- CuAl2-type Zr2Ni, ISPIN = 1: DFT-r2SCAN volume 18.3 Å³ per atom [lab value: Zr2Ni (I4/mcm): volume = 18.32 Å³/atom (diffraction)]
- Ca2Ge3O8 (C2/m, #12): DFT-r2SCAN formation energy -2.36 eV per atom
- Mg2RhIrIn2 (P42/nnm), (100) surface: DFT (LDA) work function 4.29 eV
- Cs8NaYZr3As8 (P222, #16): DFT-r2SCAN net magnetic moment 0.00 μB per atom
- CaAuO2 (Cmce, #64): DFT-r2SCAN volume 14.1 Å³ per atom
- C10H17 (P-1, #2): HSE06+D3 formation energy -0.14 eV per atom
- NiPt3Ge4Te4 (R3), (10-11) surface, no spin: r²SCAN+rVV10 surface energy 0.97 J/m²
- ordered Mg0.5Zn0.5S (P-4m2, #115), temperature: 300: Boltzmann equation in PET-MAD, on a structure that the potential relaxed and DFT didn't share of the lattice thermal conductivity that is tunnelling between modes at 300 K by the Boltzmann equation in a learned potential 0.34 %, share of the heat-carrying phonons' scattering that is by four-phonon collisions at 300 K by the Boltzmann equation in a learned potential 9.0 %, free path beyond which half of the heat is carried at 300 K by the Boltzmann equation in a learned potential 110.6 nm, lattice thermal conductivity along a at 300 K by the Boltzmann equation in a learned potential 22.37 W/(m K), lattice thermal conductivity along b at 300 K by the Boltzmann equation in a learned potential 22.37 W/(m K), lattice thermal conductivity along c at 300 K by the Boltzmann equation in a learned potential 17.12 W/(m K)